Calculations on a (100)-oriented monoclinic cobalt monogermanide surface (17.4-Å-thick slab) with optB86b-vdW yield a WF of 4.66 eV.

As measured, the (11-20) surface of ScB2 (P6/mmm) has a work function of 5 eV (single crystal, (11-20) face, synchrotron X-ray photoemission). With BLYP, we obtain for the (11-20) surface of AlB2-type ScB2 in P6/mmm (10.9 Å film) a WF of 3.14 eV.

Calculations on a S_{Se}^{0} center in a sheet of TiSSe (36-atom host supercell) with GGA-PBEsol yield a WF of 5.51 eV.

With r²SCAN, we obtain for a (110)-oriented beta1-Cu3Al surface (4.1-Å-thick slab) a WF of 4.71 eV.

With GGA-PBEsol, we obtain for the (100) surface of NiCu in C2/m (8.1 Å film) a WF of 5.18 eV.

As measured, WN (phase not stated) has a work function of 5 eV (capacitor top electrode material). Calculations on a (11-20)-oriented delta-tungsten mononitride surface (8.5-Å-thick slab) with rev-vdW-DF2 yield a WF of 4.74 eV.

With r²SCAN, we obtain for a (11-20)-oriented TiMo3C2N2 surface in P-3m1, no. 164 (4.3-Å-thick slab) a WF of 3.86 eV.

With PBE+D3(BJ), we obtain for a two-dimensional (2D) nanosheet of BiTaS2Se2 in Cm, no. 8 (1L) (remark: doubtful) a WF of 5.60 eV.

With r²SCAN, we obtain for a (111) thin film of AuGa2 (roughly 7 angstroms thick) a WF of 4.21 eV.

With GGA-PBE, we obtain for a V_{Sb}^{0} center (next to 3 Se and 2 Te) in a sheet of ordered AsSbSe1.5Te1.5 (30-atom host supercell) (remark: doubtful) a WF of 5.03 eV.

With r²SCAN, we obtain for Cl substituting for Se (next to 1 Hf and 2 Ta) in a sheet of HfTaSe4 (under -3% of biaxial strain in its plane, 12.5% Cl) (remark: doubtful) a WF of 5.04 eV.

Calculations on a (001)-oriented Mg2Ag5 surface in C2/m, no. 12 (19.8-Å-thick slab) with GGA-PBE yield a WF of 3.97 eV.

Calculations on a sheet of HfZrTaSe6 in P312 (1 layer) with PBE+D3(BJ) yield a WF of 4.99 eV.

With GGA-PBEsol, we obtain for a (100)-oriented δ′-dititanium nitride surface (8.2-Å-thick slab) a WF of 3.31 eV.

With HSE06, we obtain for a sheet of SnSiS2Te2 (remark: doubtful: this k-mesh is coarse for a metal) a WF of 4.88 eV.

Calculations on a two-dimensional (2D) nanosheet of VSnS2Se2 in Pm, no. 6 (1L) with PBE+D3(BJ) (remark: doubtful) yield a WF of 5.55 eV.